First-principles data

Al1 B4 Ti3 (space group Pmmm, #47) was studied in r2SCAN meta-GGA, where its electron-phonon resistivity at 300 K equals 28 micro-ohm cm.
Within r2SCAN meta-GGA, Ru1 Ta2 (space group P4/mmm, #123) is found to have an electron-phonon resistivity at 300 K of 51 micro-ohm cm.
Within DFT (PBEsol), HfAs (space group P4/nmm) is found to have an electron-phonon resistivity at 300 K of 24 micro-ohm cm.
Within r2SCAN meta-GGA, Au3 Ba1 Ga2 (space group P6/mmm, #191) (on the lattice of BaPd3Ga2) is found to have an electron-phonon resistivity at 300 K of 35 micro-ohm cm.
V₂AlC (vanadium aluminium carbide) (space group R3̄m, #166) (on the lattice of Ti2AlC) was studied in DFT (PBEsol), where its electron-phonon resistivity at 300 K equals 47 micro-ohm cm. When unstrained V2AlC (P63/mmc) is measured, the resistivity is 25 μΩ cm (300 K).
Al1 Mo2 (space group I4/mmm, #139) was studied in r2SCAN meta-GGA, where its electron-phonon resistivity at 300 K equals 42 micro-ohm cm.
Within DFT (PBEsol), LaSi₂ (lanthanum disilicide) (space group P6/mmm, #191) is found to have an electron-phonon resistivity at 300 K of 29 micro-ohm cm. In experiments on LaSi2 (tetragonal, I41/amd), the resistivity is 236 μΩ cm.
SrAl (space group I4/mmm) was studied in DFT (PBEsol), where its electron-phonon resistivity at 300 K equals 80 micro-ohm cm.